Computed values

A15 Nb3Si (Pm-3n) | OFR2 | density of states within about 0.2 eV of the Fermi level 1.336 states/eV per atom
Cu2Ni5Sn (I4/mmm, No. 139) | HSE06 | density of states within about 0.2 eV of the Fermi level 0.401 states/eV per atom
VFeCoGa (F-43m), -1.6% uniaxial strain along [001] | r²SCAN (remark: doubtful) | density of states within about 0.2 eV of the Fermi level 0.586 states/eV per atom | mean Fermi velocity 1.989 10⁵ m/s | spin polarisation near the Fermi level 65.77 % | largest spin moment on one atom 1.082 μB | energy relative to the unstrained cell 0.845 meV/atom | uniaxial stress, positive in tension -1.173 GPa
AgHg4 (I4/m, No. 87) | WC | density of states within about 0.2 eV of the Fermi level 0.300 states/eV per atom
AgAu3Pb (C2/c) | HSE06 (remark: doubtful) | density of states within about 0.2 eV of the Fermi level 0.244 states/eV per atom
GeMn3 (Pm-3n, No. 223), fixed Mo3Ge cell | LDA (VWN) | density of states within about 0.2 eV of the Fermi level 2.154 states/eV per atom | spin polarisation near the Fermi level 1.21 % | largest spin moment on one atom 2.436 μB [experiment: GeMn3 (P63/mmc): ordered moment = 2.2 μB (for Mn, give or take 0.1, at 10 K, by polarised neutron diffraction, on a single crystal)]
NbNi (Pmma, No. 51) | LDA | density of states within about 0.2 eV of the Fermi level 1.109 states/eV per atom | mean Fermi velocity 2.967 10⁵ m/s
Sc3S4 (C2/m) | r²SCAN | density of states within about 0.2 eV of the Fermi level 0.298 states/eV per atom
rhombohedral FeLaO3, ε_[11-20] = +2%, uniaxial | optB88-vdW (remark: doubtful: the cells may differ in a second way, such as a distortion that only some of them made, so their differences needn't come from the stated change) | density of states within about 0.2 eV of the Fermi level 0.707 states/eV per atom | spin polarisation near the Fermi level -54.61 %
AlLaNi4 (Cmmm, No. 65) | v2-sregTM | density of states within about 0.2 eV of the Fermi level 0.471 states/eV per atom
MnTe (P63/mmc, No. 194) | WC | density of states within about 0.2 eV of the Fermi level 0.448 states/eV per atom | mean Fermi velocity 2.982 10⁵ m/s | largest spin moment on one atom 3.708 μB [experiment: ordered moment = 4.62 μB (for Mn, at 2 K, by neutron diffraction, on a single crystal)]
Ir2Rh2Sc3Zr (P4mm, No. 99) | optPBE-vdW | density of states within about 0.2 eV of the Fermi level 0.492 states/eV per atom
InRu2P (Cmcm) | r²SCAN | density of states within about 0.2 eV of the Fermi level 0.452 states/eV per atom
La6GeBi2 (Amm2) | HSE06 | density of states within about 0.2 eV of the Fermi level 0.902 states/eV per atom
BiGaSn (I4mm, No. 107), (100) biaxial strain, ε = -1% | SCAN | density of states within about 0.2 eV of the Fermi level 0.492 states/eV per atom | mean Fermi velocity 11.16 10⁵ m/s
As4Ga3Sb (P3m1, No. 156) | r²SCAN | density of states within about 0.2 eV of the Fermi level 0.275 states/eV per atom
Cl2CuOPt (C2/c, No. 15), fixed PdPtOCl2 cell | PBEsol | density of states within about 0.2 eV of the Fermi level 0.597 states/eV per atom
C5MoSi4 (R3m, No. 160), (0001) biaxial strain, ε = -0.5% | LDA | density of states within about 0.2 eV of the Fermi level 0.141 states/eV per atom
Co3FeZn4 (P4/mmm, No. 123), fixed FeCo3Al4 cell | OFR2 | density of states within about 0.2 eV of the Fermi level 1.000 states/eV per atom | spin polarisation near the Fermi level -69.30 % | largest spin moment on one atom 2.391 μB
AuCuIn2Ni2 (P-6m2, No. 187) | LDA | density of states within about 0.2 eV of the Fermi level 0.484 states/eV per atom
Co4Ni (Immm, No. 71), (100) biaxial strain, ε = +0.8% | r²SCAN | density of states within about 0.2 eV of the Fermi level 0.877 states/eV per atom | spin polarisation near the Fermi level -69.81 % | largest spin moment on one atom 1.931 μB
Cr5Mn3 (Im-3m, No. 229) | MN15-L | density of states within about 0.2 eV of the Fermi level 1.231 states/eV per atom
cubic SiV3, ε_[111] = +0.75%, uniaxial | vdW-DF2 | density of states within about 0.2 eV of the Fermi level 1.640 states/eV per atom | energy relative to the unstrained cell 0.218 meV/atom | uniaxial stress, positive in tension 0.976 GPa
Rh2Ir3Pt3 (C222) | OFR2 | density of states within about 0.2 eV of the Fermi level 1.278 states/eV per atom